DFT results

We ran rVV10 on VMo<sub>2</sub>WS<sub>3</sub>O<sub>5</sub> (Cm, no. 8) (remark: doubtful) and found that its electronic density of states near the Fermi level (within about 0.4 eV) is 0.191 states/eV per atom.
We ran PBEsol+D3 on a wurtzite MgTe(10-10) slab (t<sub>film</sub> = 7.9 Å) (remark: doubtful: it includes the strain energy of another functional's geometry) and found that its γ<sub>surf</sub> is 0.43 J/m².
We ran r2SCAN meta-GGA on an ordered MgS<sub>0.6</sub>Se<sub>0.4</sub>(010) slab (Cm, no. 8) (t<sub>film</sub> = 4.1 Å) (remark: doubtful: it includes the strain energy of another functional's geometry) and found that its γ<sub>surf</sub> is 0.53 J/m².
We ran DFT (PBEsol) on GaAl<sub>6</sub>BP<sub>8</sub> (F-43m, no. 216) and found that its conduction-band effective mass is 0.56 m_e.
We ran DFT (PBEsol) on a neutral Au vacancy in AuSn4 (C2/c) (30-atom cell) and found that its electronic density of states near the Fermi level (within about 0.4 eV) is 0.433 states/eV per atom.
When SnCs<sub>2</sub>I<sub>6</sub> double perovskite is calculated with AM05 (remark: doubtful: it includes the strain energy of another functional's geometry), the heat of formation is -1.21 eV atom⁻¹.
We ran PW91 on rocksalt BiY and found that its electronic density of states near the Fermi level (within about 0.4 eV) is 0.167 states/eV per atom.
When InAg (P-6m2, no. 187) is calculated with DFT (PBEsol), the lattice parameter a is 3.190 Å, the unit-cell edge length c is 4.522 Å, the density ρ is 9.279 g cm⁻³, the average nearest-neighbor distance is 2.916 Å and the shortest nearest-neighbor distance is 2.916 Å.
We ran DFT-LDA on SnHfO<sub>4</sub> (P2<sub>1</sub>/m, no. 11) and found that its mean separation ⟨d⟩ between tin and its 7 closest neighbors is 2.137 Å.
When ordered MoS<sub>1.5</sub>Se<sub>0.5</sub> (P3m1, no. 156) is calculated with DFT (PBE), the theoretical max. energy gap near E<sub>F</sub> is 0.685 eV and the theoretical E<sub>gap</sub> (HOMO-LUMO) is 0.685 eV. As measured, MoS1.5Se0.5 (alloy, P63/mmc) has an optical gap of 1.79 eV (1 layer, photoluminescence).
When a neutral Sb-on-Se antisite (6-fold site) in BiSb3Se2Te4 (Cm) (30-atom cell) is calculated with r²SCAN+D3(BJ) (remark: doubtful: the moment doesn't fit the electron count, so bands are partly filled on this k-mesh), the total magnetization of the cell is 0.508 μB and the maximum site-projected spin moment is 0.051 μB.
When In4TeSe2S (Pm) is calculated with r²SCAN+D4, the heat of formation is -0.62 eV atom⁻¹.